rev-vdW-DF2 predicts that Pb₃Sn₂S₂Se₃ [R3m] (-1.5% (112̄0) biaxial strain) has a calculated E_gap of 0.00 eV.
DFT (LDA) predicts that Ti3IrCo2 [P4/mmm] has a calculated E_gap of 0.00 eV.
HISS+SOC gives As₂Ga₂AlSb₅ [R3m] a calculated E_gap of 0.00 eV.
DFT-r2SCAN predicts that AlNb₂B₆ [P6/mmm] (at the lattice parameters of MgNb₂B₆) has a calculated E_gap of 0.00 eV.
WC gives LaScSb [P4/nmm] a calculated E_gap of 0.00 eV.
DFT (LDA) gives Ta₂AlC MAX phase [P6₃/mmc] ((112̄0)-plane biaxial strain: -3%, cell clamped out of plane) a calculated E_gap of 0.00 eV. As measured, unstrained Ta2AlC (211 MAX phase, P63/mmc) has a band gap of 0 eV (a metal, no gap).
DFT-PBEsol predicts that Pb₂Ti₃O₈ [C2/m] ((010)-plane biaxial strain: +1.5%, cell clamped out of plane) has a calculated E_gap of 1.65 eV.
HSE03 gives TiTaNbMo₃ [Cmm2] a calculated E_gap of 0.00 eV.
DFT-HSE06 predicts that Mg₃Zn₂Cu [Cmmm] (at the lattice parameters of Mg₃Au₂Cu) has a calculated E_gap of 0.00 eV.
DFT-HSE06 gives Ti3N2O3 [Cmcm] a calculated E_gap of 2.77 eV.
LDA (VWN) gives YZrIr2Al [I-4m2] (+2.4% uniaxial strain along [001]) a calculated E_gap of 0.00 eV.
DFT-HSE06 gives Cd4Se2STe [Pm] a calculated E_gap of 1.15 eV.
MN12-SX gives Sc₂SiGeO₇ [Cm] (-1.5% (001) biaxial strain) a calculated E_gap of 6.78 eV.
HSE12s predicts that Rh₂PtCuAl₄ [C222] has a calculated E_gap of 0.00 eV.
r²SCAN+D3(BJ)-ATM predicts that Cd₄Zn₂STe₅ [P3m1] has a calculated E_gap of 0.63 eV.
r²SCAN+D3(BJ)-ATM predicts that Cu2CdGeTe4 [I-42m] has a calculated E_gap of 0.17 eV.
DFT-PBEsol predicts that W₂NbSb [P4₂/mmc] has a calculated E_gap of 0.00 eV.
HISS predicts that K₂ThCu₂S₄ [C2/m] (at 4.5 GPa) has a calculated E_gap of 2.18 eV. In the lab, K2ThCu2S4 (C2/m) at ambient pressure shows an optical gap of 2.17 eV (at an unstated temperature, by optical spectroscopy).
DFT-HSE06 gives Li₃CeBi₂ [P3̄m1] ((101̄0)-plane biaxial strain: +1.5%, cell clamped out of plane) a calculated E_gap of 0.35 eV.
mBEEF predicts that LaPd₂Ga [P6₃/mmc] (at the lattice parameters of ScPd₂Ga) has a calculated E_gap of 0.00 eV.
DFT-PBEsol predicts that BeCd₃O₄ [I4̄2m] (at the lattice parameters of BeZn₃O₄) has a calculated E_gap of 0.36 eV.
DFT-HSE06 gives LaAu5F8 [I-4m2] (on the lattice of LaAg5F8) a calculated E_gap of 1.77 eV.
DFT-HSE06 gives TaTiSi4 [F222] a calculated E_gap of 0.00 eV.
DD-RSH-CAM gives MgIn₂Cl₄ [C2/m] a calculated E_gap of 3.56 eV.